| Formula | Symmetry | Case | Functional | Remark | Result | measured |
|---|---|---|---|---|---|---|
| TiMoCN | P31m | - | DFT-PBEsol | without LO-TO splitting | highest Γ-point phonon frequency 782 1/cm | - |
| Al$_3$MoSc$_4$ | I4/mmm | - | DFT (LDA) | doubtful: it includes the strain energy of another functional's geometry | ΔH$_f$ -0.4 eV atom⁻¹ | - |
| CdMg$_2$Se$_4$Zn | Cm | - | MACE-MPA-0 (machine-learned potential) | - | ΔH$_f$ -1.0 eV atom⁻¹ | - |
| MgY2Rh | P4/mmm | - | LAK | - | mean density of states in a window of roughly ±0.2 eV centred on E$_F$ 0.726 states/eV per atom | - |
| Au$_2$InY$_2$ | Cmmm | - | DFT (r2SCAN) | - | mean density of states in a window of roughly ±0.2 eV centred on E$_F$ 0.560 states/eV per atom | - |
| S$_2$Ti | P6$_3$mc | - | HSE12 | - | theoretical E$_{gap}$ 1.0 eV | S2Ti (P-3m1): band gap 0.3 eV (give or take 0.1, an indirect gap, at an unstated temperature, by angle-resolved photoemission, on a nearly stoichiometric sample) |
| Hg$_2$S$_3$SeTe$_2$ | Cm | - | MACE-MPA-0+D3(BJ) (machine-learned potential) | doubtful: it relaxed to a cell whose proportions differ from the given one's by over 8% | average volume per atom 26 Å³/atom | - |
| In$_4$SSe$_3$ | R3m | uniaxial [11$\bar{2}$0] strain of +1% | r2SCAN+D3(BJ) | without LO-TO splitting | highest Γ-point phonon frequency 265 1/cm | - |
| GaTi$_3$Zn$_2$ | Cmmm | - | MACE-MPA-0 (machine-learned potential) | - | average volume per atom 16 Å³/atom | - |
| Pt$_6$TaV | Cmmm | (001) biaxial strain, ε = +0.8% | PET-OMat-S (machine-learned potential) | - | strain energy E$_s$ 2.703 meV/atom; mean in-plane normal stress in the tension-positive convention 3.460 GPa | - |
| rutile O$_2$Sn | - | (100) biaxial strain, ε = +0.75% | GW (G₀W₀@PBEsol) | - | theoretical E$_{gap}$ 2.4 eV | unstrained O2Sn (rutile, P42/mnm): band gap 3.6 eV (single crystal) |
| Ge$_3$Si$_5$ | P$\bar{4}$3m | - | DFT (LDA) | - | ΔH$_f$ 0.0 eV atom⁻¹ | - |